compound; symmetry; method; remark; result; experiment
monoclinic NaMn2SbO6; No. 12; r²SCAN; -; formation enthalpy -1.84 eV per atom; -
tetragonal K2MgF4; No. 139; PBE0; -; total magnetic moment per atom 0.00 μB per atom; -
trigonal Ba2MnFeO6; No. 164; r2SCAN+U; -; formation enthalpy -2.35 eV per atom; -
monoclinic KCaGeS3; No. 8; r²SCAN; -; total magnetic moment per atom 0.00 μB per atom; -
trigonal Cr3TeI3Br4; No. 156; r2SCAN+rVV10; the magnetic order is undecided; total magnetic moment per atom 0.00 μB per atom; -
rhombohedral bismuth trioxide; No. 167; HSE; -; computed minimum direct band gap 3.63 eV; Bi2O3 (β, tetragonal, P-421c): band gap 2.58 eV
K3AlH6; Fm-3m; HSE; -; computed band-gap energy 4.00 eV; -
Sb2TeSe2; Pm; r2SCAN+rVV10; -; computed band-gap energy 0.64 eV; -
orthorhombic MgBeTe2; No. 33; r2SCAN+rVV10; -; formation enthalpy -0.71 eV per atom; -
orthorhombic PtGaAl; No. 64; r²SCAN; -; "theoretical density 9.63 g cm⁻³; energy above the lowest-energy combination of other phases 41 meV atom⁻¹; E_coh 4.81 eV per atom; N(EF) 0.33 per eV per atom"; -
MgAl2S4; R3m; HSE; -; computed band-gap energy 1.23 eV; MgAl2S4 (Pnma): band gap 4.14 eV (single crystal, 300 K, optical energy gap)
trigonal Bi2Sb4Te6Se3; No. 164; r2SCAN+D4; -; "theoretical density 6.66 g cm⁻³; energy above the lowest-energy combination of other phases 12 meV atom⁻¹; N(EF) 0.02 per eV per atom"; -